First-principles data

DFT-PBE predicts that a Nᵢ⁰ center in IrRhAl₄ (No. 139) (24-atom host supercell) has a largest atomic shift in the host crystal of 0.254 angstrom.
DFT (LDA) predicts that a P_{Se} center (site 2 of 4) in TaW₂HfSe₈ (No. 187) (4.17% P-doped) has an electronic density of states near the Fermi level (within about 0.4 eV) of 0.338 states/eV per atom.
MACE-MPA-0 (machine-learned potential) predicts that thortveitite-type In₂Ge₂O₇ has an atomic volume of 13.5 Å³/atom. Measurements on it find a volume of 12.73 Å³/atom (300 K, diffraction).
MACE-MPA-0 (machine-learned potential) predicts that CaMg₃F₈ (No. 221) has a maximum zone-centre vibrational frequency of the computational cell of 465.3 cm⁻¹.
DFT-PBE predicts that a v_{C}⁰ center (site 1 of 2) in Zr₂CN (No. 164) (36-atom host supercell) has a mean radial displacement of the defect's first coordination shell (positive outward) of 0.107 angstrom and a largest atomic shift in the host crystal of 0.127 angstrom.
RPBE+D3 predicts that a Br_{S} center (site 2 of 3) in Na₂Sr₂CS (No. 174) (substituted fraction x = 1/6) (remark: doubtful: the moment doesn't fit the electron count, so bands are partly filled on this k-mesh) has a total spin magnetic moment of the cell of 0.555 μ_B and a maximum site-projected spin moment of 0.012 μ_B.
MACE-MPA-0 (machine-learned potential) predicts that a Pt_{Ti}⁰ center in ZrTiPt₂Sn₂ (No. 160) (24-atom supercell, referenced to the pure elements) has a formation energy of 2.15 eV.
DFT-r2SCAN gives a S_{F} center in tetragonal MgF₂ (substituted fraction x = 1/16) a total spin magnetic moment of the cell of 1 μ_B and a maximum site-projected spin moment of 0.532 μ_B.